{"formula": "trigonal CsK2Ho(PO4)2", "sg": "P-3m1", "xc": "HSE06, on the structure from r2SCAN", "electronic permittivity in HSE06": 2.62}
{"formula": "Th5SbTe4", "sg": "P4/mmm", "xc": "r2SCAN+rVV10, harmonic", "lowest phonon among the waves that double the cell (negative if imaginary) by r2SCAN [cm⁻¹]": 19, "highest phonon at Γ without the LO shift by r2SCAN [cm⁻¹]": 136, "lowest optical phonon at Γ (negative if imaginary) by r2SCAN [cm⁻¹]": 38, "mean phonon frequency by r2SCAN [cm⁻¹]": 101, "zero-point energy by r2SCAN [meV per atom]": 18.7, "ratio of the lowest phonon gap's upper edge to its lower (1 if there is no gap) by r2SCAN": 1}
{"formula": "tetragonal gallium titanium tantalum oxide (GaTiTaO6)", "sg": "P4_2nm", "xc": "r²SCAN", "calculated least direct gap [eV]": 2.32}
{"formula": "rhombohedral ordered Hg0.5Zn0.5S", "sg": "R3m", "case": "temperature: 300, mass of: Hg, mass: 114.8", "xc": "Boltzmann equation in r2SCAN, with Hg's mass set to 114.8", "mean lattice thermal conductivity at 300 K by the Boltzmann equation in r2SCAN, with one element's mass changed [W/(m K)]": 1.85, "lattice thermal conductivity in its best direction at 300 K by the Boltzmann equation in r2SCAN, with one element's mass changed [W/(m K)]": 2.05, "lattice thermal conductivity in its worst direction at 300 K by the Boltzmann equation in r2SCAN, with one element's mass changed [W/(m K)]": 1.46, "ratio of the best direction's lattice thermal conductivity to the worst's at 300 K by the Boltzmann equation in r2SCAN, with one element's mass changed": 1.41, "mean lattice thermal conductivity with one isotope of each element at 300 K by the Boltzmann equation in r2SCAN, with one element's mass changed [W/(m K)]": 1.87, "mean width of the phonons, as a share of their frequency, at 300 K by the Boltzmann equation in r2SCAN, with one element's mass changed [%]": 4.78}
{"formula": "orthorhombic lithium gallium selenide (LiGaSe2)", "sg": "Pna2_1", "xc": "r²SCAN", "volume [Å³ per atom]": 23.5, "measured": "volume = 22.98 Å³/atom (diffraction)"}
{"formula": "Sc2Mo3O12", "sg": "Pbcn", "xc": "r²SCAN", "calculated Kane energy of the transition across the least direct gap [eV]": 0.16}
{"formula": "tetragonal Mg-Ti-In compound MgTiIn2", "sg": "P4/mmm", "xc": "GGA-PBEsol", "bulk modulus [GPa]": 79}
{"formula": "monoclinic barium calcium cobalt nitride (BaCaCoN2)", "sg": "C2/m", "case": "(001)-oriented surface", "xc": "r²SCAN", "work function [eV]": 1.70}